Calculated properties

* Li1 O3 Zn2 in C2/c, on the lattice of LiMn2O3: HSE06 computed E_g 0.00 eV
* C3 Ge3 Sn2 in P3m1: LAK computed E_g 0.00 eV
* Ge2 Ir1 Ni3 Si2 in Pm, +3% biaxial strain in the (001) plane, other dimensions held: PBEsol computed E_g 0.00 eV
* Ge3 Si2 Sn1 in P3m1, +3% biaxial strain in the (0001) plane: PBE computed E_g 0.00 eV
* Hf1 S1 Se1, sheet: HSE06 computed E_g 1.64 eV
* IrCuAl in P3m1, at 9 GPa: LAK computed E_g 0.00 eV
* As2 Ga7 P5 in R3m: HSE06 computed E_g 1.93 eV
* Co4 Hf1 Si4 Zr1 in C2/m: LDA computed E_g 0.00 eV
* klockmannite CuSe in P6_3/mmc: revPBE computed E_g 0.00 eV
* Al1 As3 In2 in Imm2, on the lattice of In2AlP3: HSE06@PBE computed E_g 1.74 eV
* Rh2 Ta1 V1 in P4/mmm: PBEsol computed E_g 0.00 eV
* Au2 Mn1 in I4/mmm, at 5 GPa: LDA computed E_g 0.00 eV
* ordered W0.5Mo0.5O3 in P2_1, +3% uniaxial strain along [010]: PBE0@PBE computed E_g 3.51 eV
* O2 Si1 in C2, -2% biaxial strain in the (001) plane: HSE06@PBE computed E_g 7.57 eV [lab value: unstrained O2 Si1 (amorphous, fused silica): band gap = 9.0 eV (298 K)]
* Ag1 Al1 O2 in P4/mmm, on the lattice of AuAlO2: PBE+D3(BJ) computed E_g 0.00 eV [lab value: unstrained Ag1 Al1 O2 (Pna21): band gap = 2.95 eV (powder)]
* Ta2NiS5, sheet: HSE06 computed E_g 0.27 eV
* ferroelectric LiTaO3, +0.5% uniaxial strain along [11-20]: LDA computed E_g 3.68 eV [lab value: unstrained LiTaO3 (R3c): band gap = 4.7 eV]
* InAl3N4 in Cm, +1% uniaxial strain along [001], other dimensions held: HSE06@PBE computed E_g 3.41 eV
* ordered Al0.5In0.5N in P2/m, P2/m order with 56% unlike pairs: PBE0@PBE computed E_g 3.52 eV [lab value: Al0.5In0.5N (alloy, wurtzite, P63mc): optical gap = 2.56 eV (film, sputtered on sapphire, degenerate n-type 10^20-10^21 cm-3, Burstein-Moss shifted)]
* Zn4SeS3 in P-43m: LDA computed E_g 1.76 eV
* Ge1 Pd1 Pt1 Si1 in Pmn2_1, on the lattice of PtNiGeSi: PBE computed E_g 0.00 eV
* ordered Zr0.5Ti0.5Si in Pmn2_1, -3% uniaxial strain along [100]: LDA computed E_g 0.00 eV
* Ga2 P2 Sr1 in P6_3/mmc: HSE06@PBE computed E_g 0.76 eV
* Ge1 O8 Pb7 in Cm: HSE06@PBE computed E_g 1.98 eV
* Ge1 Hf2 O8 Si1 in P2/m: HSE06 computed E_g 3.50 eV
* Ge6SSe3Te2 in Cm: RPBE computed E_g 0.55 eV
* Mg2 O7 Zn5 in R3m, at 4 GPa: PBEsol computed E_g 1.00 eV
* HgZnS2 in P3m1: PBE0@PBE computed E_g 1.95 eV
* Na2 Nb1 O6 Ta1 in Fm-3m, at 12 GPa: HSEsol computed E_g 3.32 eV
* Mg1 O6 Zn5 in R3, -2% biaxial strain in the (0001) plane: HSE06@PBE computed E_g 2.85 eV
* In3 N4 Y1 in C2/m: PBEsol computed E_g 0.23 eV
* oldhamite (CaS): HSE06@PBE computed E_g 3.62 eV [lab value: band gap = 4.5 eV]